Calculated properties

According to r²SCAN, Sn₂CuBa (Cmcm, no. 63) has a cell volume per atom of 27.4 Å3/atom.
According to r²SCAN, Y₂C₂H₃ (C2/m, no. 12) has a cell volume per atom of 10.9 Å3/atom.
At the PBEsol level, Zr₃Ge (Pm3̄n, no. 223) shows a cell volume per atom of 19.8 Å3/atom.
According to vdW-DF3-opt2, K₃As (potassium arsenide) (P6₃/mmc, no. 194) has a cell volume per atom of 36.4 Å3/atom. Experimentally, it has a volume of 36.99 Å³/atom (diffraction).
At the r²SCAN+rVV10 level, Tl3In3TeS2 (P31m) shows a cell volume per atom of 28.7 Å3/atom.
At the r²SCAN level, Ag₃LiO₂ (Ibam, no. 72) shows a cell volume per atom of 14.0 Å3/atom. In the lab, it shows a volume of 14.10 Å³/atom (diffraction).
At the r²SCAN level, PdAl (P213) shows a cell volume per atom of 14.4 Å3/atom.
According to r²SCAN+rVV10, CaNiN (calcium nickel nitride) (P4₂/mmc, no. 131) has a cell volume per atom of 14.4 Å3/atom. Experiment gives it a volume of 14.98 Å³/atom (diffraction).
According to r²SCAN, Sr4Ga3Al3O13 (P-43n) has a cell volume per atom of 16.7 Å3/atom.
According to r²SCAN+rVV10, Cs3Ge2I2Cl5 (I4/mmm) has a cell volume per atom of 33.8 Å3/atom.
At the r²SCAN+rVV10 level, Li2CdSnTe4 (I-4) shows a cell volume per atom of 32.6 Å3/atom.
At the r²SCAN+rVV10 level, Ag11Sb5Si6Te22 (C2) shows a cell volume per atom of 28.2 Å3/atom.
According to r²SCAN, FeLa₃N₄ (Pmmm, no. 47) has a cell volume per atom of 15.8 Å3/atom.
According to r²SCAN, TlAlCl4 (I41/a) has a cell volume per atom of 29.5 Å3/atom.
According to r²SCAN, LiDyTi2O6 (R3) has a cell volume per atom of 10.9 Å3/atom.
At the r²SCAN+D4 level, MoTeSe (P3̄m1, no. 164) shows a cell volume per atom of 23.2 Å3/atom.